Calculated properties

delafossite InCuO2, Ge_O defect, 1/26 substitution by evGW@r2SCAN => calculated widest band gap in the vicinity of the Fermi level 1.638 eV, calculated energy separation between the highest filled and lowest empty states 1.638 eV
InLiP2O7 (space group P2_1, no. 4), Na_Li defect, 1/6 substitution by HSE06 => calculated widest band gap in the vicinity of the Fermi level 6.132 eV, calculated energy separation between the highest filled and lowest empty states 6.132 eV
Hg3S2Se (space group Cc), Sb substituting for Hg (site 1 of 3), 1 in 18 by PBEsol => calculated widest band gap in the vicinity of the Fermi level 0.211 eV, calculated energy separation between the highest filled and lowest empty states 0.000 eV
Zn3S2Se (space group Pm, no. 6) by EV93 => calculated widest band gap in the vicinity of the Fermi level 2.390 eV, calculated energy separation between the highest filled and lowest empty states 2.390 eV
NiPt3O8, V_Pt^0 defect in a sheet, 36-site supercell by HSE06 => calculated widest band gap in the vicinity of the Fermi level 1.373 eV, calculated energy separation between the highest filled and lowest empty states 1.373 eV, largest single-site spin moment (m_max) 0.507 Bohr magnetons
SnAuScS2Se (space group Cmcm, no. 63), Cl_Se defect, 1/6 substitution by r2SCAN+D3(BJ)-ATM => calculated widest band gap in the vicinity of the Fermi level 0.343 eV, calculated energy separation between the highest filled and lowest empty states 0.000 eV
TiS3 (space group P2_1/m, no. 11), Pt_S defect (site 1 of 3), 1/24 substitution by rVV10 => calculated widest band gap in the vicinity of the Fermi level 0.434 eV, calculated energy separation between the highest filled and lowest empty states 0.434 eV; vs expt.: undoped TiS3 (P21/m): optical gap = 1.0 eV (rounded literature value)
WOCl4 (space group I4, no. 79), vanadium substituting for W, 1/5 substitution by SCAN => calculated widest band gap in the vicinity of the Fermi level 1.446 eV, calculated energy separation between the highest filled and lowest empty states 0.140 eV
Mo3S2Se4, freestanding sheet by HSE06 => calculated widest band gap in the vicinity of the Fermi level 2.044 eV, calculated energy separation between the highest filled and lowest empty states 2.044 eV
AgHS (space group Aem2, no. 39), Cl_S defect, 1/8 substitution by LDA => calculated widest band gap in the vicinity of the Fermi level 0.794 eV, calculated energy separation between the highest filled and lowest empty states 0.000 eV
Ge2Si5 (space group C2/m), Ga substituting for Si (site 3 of 5), 1 in 30 by HSE06 => calculated widest band gap in the vicinity of the Fermi level 0.940 eV, calculated energy separation between the highest filled and lowest empty states 0.000 eV
kesterite-type SnZnCu2S4 by HSE06 => calculated widest band gap in the vicinity of the Fermi level 1.430 eV, calculated energy separation between the highest filled and lowest empty states 1.430 eV
M-type TaGdO4 by SOGGA => calculated widest band gap in the vicinity of the Fermi level 3.487 eV, calculated energy separation between the highest filled and lowest empty states 3.487 eV
AgKCsSb (space group P2_1/m, no. 11), Ge_Sb defect, 1/8 substitution by B1WC => calculated widest band gap in the vicinity of the Fermi level 1.208 eV, calculated energy separation between the highest filled and lowest empty states 1.208 eV, net μ_spin per cell 1 Bohr magnetons, largest single-site spin moment (m_max) 0.234 Bohr magnetons
FrCoF3 (space group P63/mmc) by r²SCAN => calculated widest band gap in the vicinity of the Fermi level 0.753 eV, calculated energy separation between the highest filled and lowest empty states 0.753 eV
In2ZnSSe3 (space group P1, no. 1), I_Se defect (site 2 of 3), 1/15 substitution by HSE06 => calculated widest band gap in the vicinity of the Fermi level 1.952 eV, calculated energy separation between the highest filled and lowest empty states 0.000 eV
CdAg2O4 (space group C2/c, no. 15), Zn_Cd defect, 1/4 substitution by GW (G₀W₀@PBEsol) => calculated widest band gap in the vicinity of the Fermi level 1.722 eV, calculated energy separation between the highest filled and lowest empty states 1.722 eV
Al3Ga2P5 (space group Cm, no. 8), O_P defect (site 5 of 5), 1/15 substitution by HSE06 => calculated widest band gap in the vicinity of the Fermi level 0.614 eV, calculated energy separation between the highest filled and lowest empty states 0.503 eV, net μ_spin per cell 1.001 Bohr magnetons, largest single-site spin moment (m_max) 0.203 Bohr magnetons
ZnCd3Se3Te (space group Pm, no. 6), Hg_Zn defect, 1/4 substitution by HSE06 => calculated widest band gap in the vicinity of the Fermi level 1.377 eV, calculated energy separation between the highest filled and lowest empty states 1.377 eV
BiCuTlCl6 (space group C2, no. 5), O_i^0 defect, 27-site supercell by r2SCANh => calculated widest band gap in the vicinity of the Fermi level 1.996 eV, calculated energy separation between the highest filled and lowest empty states 1.829 eV, net μ_spin per cell 3 Bohr magnetons, largest single-site spin moment (m_max) 0.626 Bohr magnetons
chalcopyrite AlCuSe2, Pd_Cu defect, 1/16 substitution by vdW-DF-C09 (remark: doubtful) => calculated widest band gap in the vicinity of the Fermi level 0.946 eV; vs expt.: undoped AlCuSe2 (I-42d): band gap = 2.6 eV
Cd3Mg3S4Te2 (space group P3m1, no. 156), V_Cd^0 defect (next to 1 S and 3 Te), 48-site supercell by MGGAC (remark: doubtful) => calculated widest band gap in the vicinity of the Fermi level 1.238 eV
Al3Ga2In2N7 (space group Cm, no. 8), Ga_Al^0 defect (site 1 of 3), 28-site supercell by LDA => calculated widest band gap in the vicinity of the Fermi level 1.293 eV, calculated energy separation between the highest filled and lowest empty states 1.293 eV
skippenite (Bi2Se2Te) (space group R-3m), Cl substituting for Te, 25% Cl by rVV10 => calculated widest band gap in the vicinity of the Fermi level 0.247 eV, calculated energy separation between the highest filled and lowest empty states 0.000 eV; vs expt.: undoped Bi2Se2Te (alloy, R-3m): band gap = 0.25 eV (ARPES at 10-80 K)
Rb2KTlI4 (space group P2/m), neutral K-on-Rb antisite (site 1 of 2), 32-atom cell by PBEsol => calculated widest band gap in the vicinity of the Fermi level 3.313 eV, calculated energy separation between the highest filled and lowest empty states 3.313 eV
Ge7SSe3Te3 (space group Cm, no. 8), Sb_Ge defect (site 2 of 7), 1/28 substitution by HSE06 => calculated widest band gap in the vicinity of the Fermi level 0.611 eV, calculated energy separation between the highest filled and lowest empty states 0.000 eV
Cr2CaO6 (space group C2/m, no. 12) by HSE06 (remark: doubtful) => calculated widest band gap in the vicinity of the Fermi level 2.292 eV
wurtz-stannite CdAg2SiS4, Bi_Cd defect, 1/4 substitution by HISS => calculated widest band gap in the vicinity of the Fermi level 1.548 eV, calculated energy separation between the highest filled and lowest empty states 1.548 eV, net μ_spin per cell 1 Bohr magnetons, largest single-site spin moment (m_max) 0.348 Bohr magnetons; vs expt.: undoped CdAg2SiS4 (Pmn21): band gap = 2.56 eV (powder, diffuse reflectance)
SnLiRbF6 (space group P312, no. 149) by DD-RSH-CAM => calculated widest band gap in the vicinity of the Fermi level 13.06 eV, calculated energy separation between the highest filled and lowest empty states 13.06 eV
akimotoite (MgSiO3) (space group R-3), Pd substituting for Mg, 1 in 8 by HSE06 (remark: doubtful) => calculated widest band gap in the vicinity of the Fermi level 3.473 eV; vs expt.: undoped MgSiO3 (enstatite, Pbca): band gap = 8.8 eV (300 K, normal-incidence specular reflectance)
Cr4InAuS8 (space group F-43m, no. 216), V_S^0 defect (next to 3 Cr and 1 In), 28-site supercell by HISS => calculated widest band gap in the vicinity of the Fermi level 1.466 eV, calculated energy separation between the highest filled and lowest empty states 1.466 eV, net μ_spin per cell 24 Bohr magnetons, largest single-site spin moment (m_max) 3.104 Bohr magnetons
TiCdNa2O4 (space group I-4, no. 82) by DD-r2SCANH => calculated widest band gap in the vicinity of the Fermi level 5.918 eV, calculated energy separation between the highest filled and lowest empty states 5.918 eV